With HSE06+D3(BJ), we obtain for substitutional phosphorus on the selenium site (next to 3 Sn) in SnPtS3Se [Cm] (sublattice concentration 1/6) a calculated largest Eg near the Fermi energy of 1.331 eV and a calculated HOMO-LUMO energy gap ΔEHL of 0.000 eV.
With rVV10, we obtain for substitutional boron on the arsenic site (6-fold site) in As2Se3 [C2/m] (sublattice concentration 1/12) a calculated largest Eg near the Fermi energy of 0.686 eV and a calculated HOMO-LUMO energy gap ΔEHL of 0.686 eV. When undoped As2Se3 (amorphous) is measured, the optical gap is 1.76 eV (300 K, liquid quenched).
Calculations on Cs2Pt3S4 [Fmmm] with HSE06 yield a calculated largest Eg near the Fermi energy of 2.681 eV and a calculated HOMO-LUMO energy gap ΔEHL of 2.681 eV.
Calculations on a neutral Cd vacancy (site 3 of 4) in Cd4S3Se [P3m1] (32-atom cell) with r²SCAN yield a calculated largest Eg near the Fermi energy of 1.498 eV and a calculated HOMO-LUMO energy gap ΔEHL of 0.000 eV.
Calculations on a neutral oxygen vacancy (site 1 of 3) in FeTeO3F [P2_1/c] (48 atoms/cell) with HSE06 (remark: not the ground state) yield a calculated largest Eg near the Fermi energy of 1.198 eV, a calculated HOMO-LUMO energy gap ΔEHL of 1.008 eV, a M_tot per cell of 38 Bohr magnetons and a largest atomic spin magnetic moment of 4.181 Bohr magnetons.
With GAM, we obtain for alpha-Li7VN4 a calculated largest Eg near the Fermi energy of 2.244 eV and a calculated HOMO-LUMO energy gap ΔEHL of 2.244 eV.
With r²SCAN, we obtain for LiBa2CuP2 [P-6m2] a calculated largest Eg near the Fermi energy of 0.567 eV and a calculated HOMO-LUMO energy gap ΔEHL of 0.567 eV.
With HSE06, we obtain for Cs3Ca3SeI8 [P1] (two solute atoms near each other) a calculated largest Eg near the Fermi energy of 3.000 eV and a calculated HOMO-LUMO energy gap ΔEHL of 3.000 eV.
With r²SCANh, we obtain for SrPb2Te3 [P-3m1] a calculated largest Eg near the Fermi energy of 1.896 eV and a calculated HOMO-LUMO energy gap ΔEHL of 1.896 eV.
With GW (G0W0@r²SCAN), we obtain for substitutional sulfur on the oxygen site in CsRb2IrO4 [I-4m2] (sublattice concentration 1/16) a calculated largest Eg near the Fermi energy of 2.021 eV and a calculated HOMO-LUMO energy gap ΔEHL of 2.021 eV.
With r²SCAN+rVV10, we obtain for a neutral P vacancy (site 2 of 3) in Ga3Al3P5As [P2] (24-atom cell) a calculated largest Eg near the Fermi energy of 0.545 eV and a calculated HOMO-LUMO energy gap ΔEHL of 0.000 eV.
With HSE06, we obtain for substitutional iron on the tantalum site in double perovskite Sr2AlTaO6 [Fm-3m] (sublattice concentration 1/4) a calculated largest Eg near the Fermi energy of 2.190 eV, a calculated HOMO-LUMO energy gap ΔEHL of 2.190 eV, a M_tot per cell of 3 Bohr magnetons and a largest atomic spin magnetic moment of 2.772 Bohr magnetons.
With HSE06, we obtain for substitutional sulfur on the nitrogen site in TaN [I4_1md] (sublattice concentration 1/18) (remark: doubtful: the k-points may have missed a band edge, or a crossing of bands) a calculated largest Eg near the Fermi energy of 0.729 eV and a calculated HOMO-LUMO energy gap ΔEHL of 0.000 eV. In experiments on undoped TaN (ε, hexagonal B35), the band gap is 0 eV (a metal, no gap).
With M05, we obtain for a neutral S vacancy (site 2 of 4) in CdHgSSe [Cm] (32-atom cell) a calculated largest Eg near the Fermi energy of 2.449 eV and a calculated HOMO-LUMO energy gap ΔEHL of 2.449 eV.
Calculations on Hg3AsS4Cl [P6_3mc] with r²SCAN yield a calculated largest Eg near the Fermi energy of 1.744 eV and a calculated HOMO-LUMO energy gap ΔEHL of 1.744 eV. Experiment gives it a band gap of 2.41 eV (optical absorption).
With PBEsol0, we obtain for substitutional rhodium on the zirconium site in ZrSiO4 [I4_1/amd] (sublattice concentration 1/6) (remark: doubtful: the moment doesn't fit the electron count, so bands are partly filled on this k-mesh) a calculated largest Eg near the Fermi energy of 1.767 eV, a calculated HOMO-LUMO energy gap ΔEHL of 0.000 eV, a M_tot per cell of 3.5 Bohr magnetons and a largest atomic spin magnetic moment of 2.097 Bohr magnetons. In experiments on undoped ZrSiO4 (I41/amd), the band gap is 7.1 eV (estimate from synchrotron-excited luminescence spectra).